Computed values

Task: estimate the HSE06@PBE result for the (10-10) surface of 2H-LiNbS2 (space group P63/mmc) (5.8 Å film) (remark: doubtful: the step to a band edge, which was taken from another method's bands, may not hold here).
Answer: ionization potential (IP) 4.74 eV

Q: What does HSE06@PBE give for the (001) face of BiNaO2 (space group C2/c) (7.2 Å film)?
A: The calculated min. direct gap is 2.205 eV.

Task: estimate the DFT-PBE result for the (001) face of Au2Sc (space group I4/mmm) (4.4 Å film).
Answer: near-Fermi-level density of states (DOS, window half-width ≈ 0.2 eV) 0.778 states/eV per atom

Task: estimate the RPBE result for the (001) face of rutile vanadium(IV) oxide (5.7 Å film).
Answer: total magnetic moment per atom 0.33 μB/atom

Task: estimate the DFT-PBE result for substitutional niobium on the tin site in SnTiS4 (space group P2/m) (1 in 4).
Answer: near-Fermi-level density of states (DOS, window half-width ≈ 0.4 eV) 0.240 states/eV per atom

Experiment gives ZnS (P63mc) a band gap of 3.91 eV (2H, 2 K, gap at Gamma).
Task: estimate the DFT-HSE06 result for wurtzite zinc monosulfide (space group P6_3mc).
Answer: calculated max. energy gap near E_F 3.554 eV and calculated HOMO-LUMO energy gap ΔE_HL 3.554 eV

Measurements on undoped SiO2 (quartz, P3121) find a band gap of 9.0 eV (approximate).
Q: What does revPBE+D3(BJ) give for a neutral vacancy on the oxygen sublattice in alpha-quartz silicon(IV) oxide (27-atom cell)?
A: The calculated max. energy gap near E_F is 5.549 eV and the calculated HOMO-LUMO energy gap ΔE_HL is 5.549 eV.

Task: estimate the DFT (LDA) result for the (111) face of fluorite-type cobalt disilicide (space group Fm-3m) (12.2 Å film).
Answer: surface energy per unit area 1.81 J/m2

Q: What does r²SCAN+D3(BJ) give for a neutral vacancy on the tin sublattice in SnTaS4 (space group P-3m1) (24-atom cell, from the pure elements)?
A: The E_form is 5.72 eV.

Q: What does DFT-PBEsol give for CsRbAg2F6 (space group I422)?
A: The volume is 16.8 Å3/atom.

Q: What does DFT-PBE give for the (110) surface of HfPtBi (space group I4mm) (9.7 Å film)?
A: The mean NN distance is 2.811 Å, the vertical distance between the film's topmost and bottommost nuclei is 7.458 Å and the min. internuclear distance is 2.589 Å.

Task: estimate the PBE+D3(BJ) result for a two-dimensional (2D) nanosheet of Mo3S4Se2 (space group Cm) (2 layers).
Answer: mean NN distance 2.426 Å, separation of the outermost nuclei along the surface normal 9.694 Å and average interlayer spacing 6.220 Å

Task: estimate the DFT-PBEsol result for Sn2GeSeTe2 (space group P3m1).
Answer: calculated band-gap energy 0.41 eV

Task: estimate the DFT-HSE06 result for the (100) face of Li3PSe4 (lithium tetraselenophosphate) (space group I-42m) (6.0 Å film).
Answer: calculated min. direct gap 2.897 eV

Q: What does DFT-PBE give for substitutional lanthanum on the hafnium site in HfZrO4 (hafnium zirconate) (space group P-4m2) (1 in 4)?
A: The a-axis length is 3.680 Å, the c-axis length is 5.316 Å, the average of the 4 shortest interatomic distances from the doping site is 2.414 Å and the lattice volume change on a per-atom basis is 5.396 %.

Q: What does SevenNet-0+D3(BJ) (machine-learned potential) give for a sheet of WS2 (space group P63/mmc) (3 layers)?
A: The cleaving energy is 0.53 J/m2.

Task: estimate the DFT-HSE06 result for the (11-20) surface of Al5P4As (space group R3m) (7.8 Å film).
Answer: calculated band-gap energy 2.04 eV

Task: estimate the SevenNet-0 (machine-learned potential) result for the (110) surface of CdHgTe2 (space group Pmc21) (4.0 Å film).
Answer: surface energy per unit area 0.09 J/m2

In the lab, RuAl (Pm-3m) shows a volume of 13.39 Å³/atom (diffraction).
Q: What does optB86b-vdW give for B2 ruthenium monoaluminide?
A: The volume is 13.4 Å3/atom.

Q: What does DFT-r2SCAN give for WMoN2 (space group P3m1)?
A: The near-Fermi-level density of states (DOS, window half-width ≈ 0.4 eV) is 0.342 states/eV per atom.

Task: estimate the PW91 result for Sn3Hf3N8 (space group R-3m).
Answer: calculated band-gap energy 0.15 eV

Task: estimate the DFT-PBEsol result for BaCa2F6 (space group P-3m1).
Answer: a-axis length 4.034 Å, c-axis length 9.787 Å, crystal density 3.990 g/cm^3, mean NN distance 2.354 Å and min. internuclear distance 2.273 Å

Q: What does DFT-PBEsol give for a neutral vacancy on the arsenic sublattice (14-fold site) in Ga4Ta2ScYAs4 (space group C222) (24-atom cell)?
A: The mean radial displacement of the defect's first coordination shell (positive outward) is -0.051 Å and the maximum host-atom displacement is 0.414 Å.

Task: estimate the DFT-PBE result for neutral antisite germanium on the silicon sublattice in SiGe7 (space group Cm) (32-atom cell).
Answer: near-Fermi-level density of states (DOS, window half-width ≈ 0.4 eV) 0.060 states/eV per atom

Q: What does DFT-r2SCAN give for a neutral vacancy on the aluminum sublattice (12-fold site) in Al2CuIr (space group Cmme) (32-atom cell)?
A: The near-Fermi-level density of states (DOS, window half-width ≈ 0.4 eV) is 0.205 states/eV per atom.

Q: What does DFT-PBE give for Ta2MoSi6 (space group C222) (remark: doubtful: it includes the strain energy of another functional's geometry)?
A: The formation energy from the elements is -0.45 eV/atom.

Q: What does r²SCAN+rVV10 give for the (11-20) surface of Ca3S2Se (space group P-6m2) (6.0 Å film) (remark: doubtful: it includes the strain energy of another functional's geometry)?
A: The surface energy per unit area is 1.02 J/m2.

Q: What does WC give for Na4SeS (space group P4/mmm) (remark: doubtful: it includes the strain energy of another functional's geometry)?
A: The mixing energy relative to Na2S and Na2Se in the Fm-3m structure is 4.09 meV per atom.

Task: estimate the DFT (LDA) result for a neutral vacancy on the hafnium sublattice (8-fold site) in SnHf2SiO8 (space group I-4m2) (24-atom cell, from the pure elements).
Answer: E_form 18.72 eV

Task: estimate the Stillinger-Weber (force field) result for Zn4TeSe3 (space group P-43m).
Answer: v_t (polycrystal) 2.479 km s⁻¹ and Debye temperature from elastic constants 284.6 K

Q: What does DFT-r2SCAN give for SnPtS4 (space group C2/m) (remark: doubtful)?
A: The hole effective mass (harmonic mean over directions) is 0.530 m0.

Measurements on CsAu (Pm-3m) find an electron affinity of 1.4 eV.
Q: What does DFT-PBE give for the (110) surface of CsCl-type CsAu (space group Pm-3m) (6.2 Å film)?
A: The EA is 2.01 eV.